DFT-LDA run on TiNi3Al2 in P4/mmm finished: density of states within about 0.2 eV of the Fermi level = 0.823 states/eV per atom
MACE-MPA-0 (machine-learned potential) run on ordered Hf2In0.5Al0.5 in P-6m2 finished: lowest optical phonon at the zone centre (negative if imaginary) = 58.73 cm⁻¹
GGA-PBEsol run on Ca4SnPbTe6 in C2/m finished: formation energy = -1.20 eV/atom
HSE run on rutile ruthenium dioxide, +1% [100] uniaxial strain finished: volume = 10.2 Å³/atom; vs measured: unstrained RuO2 (P42/mnm): volume = 10.46 Å³/atom (diffraction)
GGA-PBEsol run on NaLaVO4 in P4/nmm, -2.25% [001] uniaxial strain (remark: not the ground state) finished: net magnetic moment = 0.11 μB/atom
GGA-PBEsol run on Ti2WB6 in R-3m finished: elastic constant C33 = 492.8 GPa, elastic constant C44 = 258.4 GPa, Poisson's ratio (Hill average) = 0.169, longitudinal speed of sound in a polycrystal = 9.140 km/s, transverse speed of sound in a polycrystal = 5.766 km/s, elastic Debye temperature = 929.3 K
PBEsol+D3 run on β-gallium(III) selenide, +4.5% biaxial strain parallel to (010), zero out-of-plane strain finished: energy relative to the unstrained cell = 27.53 meV/atom, mean in-plane stress, positive in tension = 3.640 GPa
SCAN run on KGaF3 in P-1 (remark: doubtful: it includes the strain energy of another functional's geometry) finished: formation energy = -2.78 eV/atom
r²SCAN run on Ag2CaSiSSe3 in Cm (remark: without LO-TO splitting) finished: highest zone-center phonon frequency = 486 cm-1
r²SCAN+rVV10 run on Sn2Bi2Te5 in P-3m1 finished: formation energy = -0.28 eV/atom
RPA@r²SCAN run on Cu2P in Fm-3m finished: formation energy = -0.05 eV/atom
HSE run on NiAgTe in F-43m finished: calculated band gap = 0.00 eV
v2-sregTM run on Fe4Al3 in I4/mmm, +3% uniaxial strain along [001] finished: density of states within about 0.2 eV of the Fermi level = 0.504 states/eV per atom, spin polarisation near the Fermi level = -8.67 %, largest spin moment on one atom = 2.400 μB
HSE run on CaMg2Te3 in Immm finished: calculated smallest direct gap = 2.415 eV
rev-vdW-DF2 run on W6AlSi in Pm-3 finished: formation energy = -0.07 eV/atom
PET-OMat-S+D3(BJ) (machine-learned potential) run on ScSbO4 in Cmmm, -0.8% [010] uniaxial strain finished: energy relative to the unstrained cell = 0.687 meV/atom, uniaxial stress, positive in tension = -2.337 GPa